First-principles data

r2SCAN+D3(BJ) run on SnReS2Se2 (space group P3m1) finished: average DOS within approximately ±0.4 eV of the Fermi level = 0.376 states/eV per atom
PBEsol+D3(BJ) run on InBPSb (space group R3m) finished: V/N = 21.3 Å³ per atom
DFT-PBE run on ScN (space group Fm-3m), on the lattice of InN finished: isotropic shear modulus μ (Hill approximation) = 103.9 GPa, VRH-averaged elastic modulus E = 239.6 GPa, C11 = 197.0 GPa, C12 = 74.12 GPa, C44 = 147.7 GPa
DFT-PBEsol run on Ba3ZrRu2O9 (space group P63/mmc), -1.2% biaxial strain in the (0001) plane finished: V/N = 13.4 Å³ per atom [lab value: unstrained Ba3ZrRu2O9 (P63/mmc): volume 13.76 Å³/atom (diffraction)]
DFT (r2SCAN) run on Sn2Si2CGe3 (space group R3m), 2 GPa finished: V/N = 21.5 Å³ per atom
DFT-PBEsol run on LaBi5Al2O12 (space group Cm) (remark: doubtful) finished: directionally averaged hole effective mass (harmonic mean) = 1.804 m_0
DFT-PBEsol run on VHf2NbC4 (space group Pmmm), (001) in-plane biaxial strain of -1% finished: V/N = 11.0 Å³ per atom
DFT-PBEsol run on Li2TaNbO6 (space group R-3), (0001) in-plane biaxial strain of +0.8% finished: directionally averaged hole effective mass (harmonic mean) = 1.716 m_0, strain energy per atom = 0.838 meV per atom, average in-plane stress (tensile positive) = 1.935 GPa
PET-OMat-S (machine-learned potential) run on In3As2Sb (space group Imm2) finished: incompressibility = 43 GPa
PET-MAD-S 1.6 (machine-learned potential) run on Hg2SSe (space group P3m1), -3.6% biaxial strain in the (0001) plane, other dimensions held finished: strain energy per atom = 26.75 meV per atom, average in-plane stress (tensile positive) = -4.571 GPa
DFT-PBE run on CdZn6O7 (space group C2/m) finished: electron effective mass m* = 0.15 m_0
DFT-PBEsol run on Fe2SbBr (space group R-3m) finished: net magnetic moment μ = 1.25 Bohr magnetons per atom